Crystal & Space group & Case & Functional & Result & measured \\
\hline
Pt2 Si3 & P63/mmc, #194 & (0001) face, thickness t = 18.2 Å & DFT-LDA & N(E) within ~0.2 eV of EF 0.318 states/eV per atom & - \\
ordered CdS0.5Se0.5 & P4/mmm, #123 & (110) face, thickness t = 11.1 Å & GGA-PBEsol & average nearest-neighbor distance 2.687 Å; film thickness measured between the outermost atomic centers 8.752 Å; minimum atomic pair distance r_min 2.594 Å & - \\
CrSiTe3 & R-3 & - & PBE+rVV10L+U & largest on-site spin moment 3.564 Bohr magnetons & ordered moment 2.8 μB (rhombohedral van der Waals layered, single crystal, for Cr, 2 K, isothermal magnetization) \\
ordered ZnS0.5Se0.5 & P3m1, #156 & (11-20) face, thickness t = 3.9 Å & DFT-LDA & electron affinity (EA) 3.18 eV & - \\
Ge3Si3C2 & P3m1 & (11-20) surface, 5.0 Å film & GGA-PBEsol & N(E) within ~0.2 eV of EF 0.414 states/eV per atom & - \\
As1 Ga1 In1 N1 & P3m1, #156 & (11-20) face, thickness t = 7.5 Å & GGA-PBEsol & average nearest-neighbor distance 2.073 Å; film thickness measured between the outermost atomic centers 6.790 Å; minimum atomic pair distance r_min 1.842 Å & - \\
ordered Hf0.5Ti0.5N & P2/m, #10 & - & r²SCAN & computed bandgap 0.00 eV & - \\
Al2 Co1 Ni1 & Pmma, #51 & (100) face, thickness t = 4.0 Å & BLYP & WF 4.06 eV & - \\
ordered Sc0.6Ga0.4N & C2/m, #12 & - & GGA-PBEsol & CBM effective mass 0.46 m₀ & - \\
ordered ZnTe0.75Se0.25 & P-43m, #215 & - & PET-OMAD-S+D3(BJ) (machine-learned potential) & E_form -0.37 eV per atom & - \\
Al4 As3 Ga1 Sb2 & R3m, #160 & (11-20) face, thickness t = 6.2 Å & PET-OMat-S (machine-learned potential) & surface energy γ 0.58 J m⁻² & - \\
Au2 Ga2 In1 & P63/mmc, #194 & Cd substitutional on In (Cd_{In}), 1 out of 6 & r²SCAN & substitutional energy 0.23 eV & - \\